Simulation summary

Task: estimate the DFT (PBEsol) result for ScRhCuMg [F-43m].
Answer: atomic volume 16 A^3/atom

Task: estimate the DFT (PBEsol) result for LuSbO4 [C2/c, no. 15].
Answer: conduction-band effective mass 0.33 m₀

Q: What does DFT (PBEsol) give for In7P2As2Sb3 [R3m] (+1.2% uniaxial strain along [0001]) (remark: without LO-TO splitting)?
A: The highest Γ-point phonon frequency is 293 cm⁻¹.

Task: estimate the r²SCAN+rVV10 result for Ge3S3Se2Te [P3m1, no. 156].
Answer: atomic volume 22 A^3/atom

Q: What does MACE-MPA-0 (machine-learned potential) give for ScZnGaSi [Pmmm] (remark: without LO-TO splitting)?
A: The highest Γ-point phonon frequency is 284 cm⁻¹.

Task: estimate the PET-OMat-S (machine-learned potential) result for Na3As-type K3As.
Answer: atomic volume 39 A^3/atom
Measurements on K3As (P63/mmc) find a volume of 36.99 Å³/atom (diffraction).

Task: estimate the DFT (r2SCAN) result for LaRuGe2 [R-3m, no. 166].
Answer: near-Fermi-level density of states (DOS, window half-width ≈ 0.2 eV) 0.614 states/eV per atom, average vF 4.168 10⁵ m/s, directionally averaged resistivity–mean free path product 13.66 10⁻¹⁶ Ω m², basal-plane ρλ 10.96 10⁻¹⁶ Ω m² and c-axis resistivity–mean free path product 26.92 10⁻¹⁶ Ω m²

Q: What does SevenNet-l3i5 (machine-learned potential) give for Cd2AlBiO6 [R3]?
A: The atomic volume is 12 A^3/atom.

Q: What does DD-RSH-CAM give for CdHgZn2Te4 [Cm, no. 8] (uniaxially strained by +1% along [100])?
A: The computed energy band gap is 1.4 eV.

Task: estimate the DFT (r2SCAN) result for SrCa3O4 [P-43m, no. 215].
Answer: atomic volume 19 A^3/atom

Task: estimate the DFT (r2SCAN) result for BeHg3TeS3 [R3m] (-2.4% uniaxial strain along [1-100]) (remark: without LO-TO splitting).
Answer: highest Γ-point phonon frequency 520 cm⁻¹

Q: What does PET-OMAD-S (machine-learned potential) give for ZnAlBO4 [I-4, no. 82] (biaxially strained by -0.8% in the (001) plane)?
A: The ΔE vs. the undeformed cell is 0.689 meV/atom and the average in-plane stress (tensile positive) is -1.358 GPa.

Q: What does DFT (PBEsol) give for α′-Ag3In [Pm-3m] (remark: without LO-TO splitting)?
A: The highest Γ-point phonon frequency is 158 cm⁻¹.

Task: estimate the HSE12s result for PtPd3 [R-3m, no. 166].
Answer: atomic volume 15 A^3/atom

Task: estimate the DFT (r2SCAN) result for Rb3NaAuICl2 [Pm, no. 6] ([100]–[010] shear strain: +0.75%).
Answer: computed energy band gap 3.4 eV

Q: What does hybrid DFT (HSE06) give for Li2RaGeSe4 [I-42m] (-1.6% biaxial strain in the (001) plane)?
A: The lowest optical phonon frequency at Γ (imaginary shown as negative) is 54.41 cm⁻¹.

Task: estimate the DFT (PBEsol) result for In2GaAl3N6 [P3m1] (remark: doubtful).
Answer: static dielectric constant 11

Task: estimate the LDA (VWN) result for Y2CSe [P6_3/mmc, no. 194].
Answer: near-Fermi-level density of states (DOS, window half-width ≈ 0.2 eV) 0.059 states/eV per atom

Task: estimate the BEEF-vdW result for AgCu2InS4 [I-42m, no. 121] (in the unit cell of AgCu2GaS4).
Answer: near-Fermi-level density of states (DOS, window half-width ≈ 0.2 eV) 0.688 states/eV per atom

Q: What does DFT (PBEsol) give for CaPbCdO2Br2 [Cm, no. 8]?
A: The lowest optical phonon frequency at Γ (imaginary shown as negative) is 48.82 cm⁻¹, the relative permittivity εr (electronic contribution, averaged over directions) is 4.951 and the static refractive index n(0) averaged over directions is 2.225.

Q: What does hybrid DFT (HSE06) give for GaO [Immm, no. 71] (biaxially strained by +3% in the (001) plane)?
A: The computed energy band gap is 2.7 eV.

Q: What does DFT (r2SCAN) give for Zr6MnFe2Rh3 [Cmmm, no. 65]?
A: The average bond length from Fe to its 8 closest atoms is 2.767 Å.

Task: estimate the DFT (r2SCAN) result for Hf2Zr2N3 [I4/mmm, no. 139] (in the unit cell of Hf2Nb2N3).
Answer: ⟨dNN⟩ 2.161 Å and ⟨d⟩ from the Zr site to its 4 NNs 2.215 Å

Task: estimate the DFT (PBEsol) result for Ag3TaSSe3 [R3m, no. 160].
Answer: static dielectric constant 6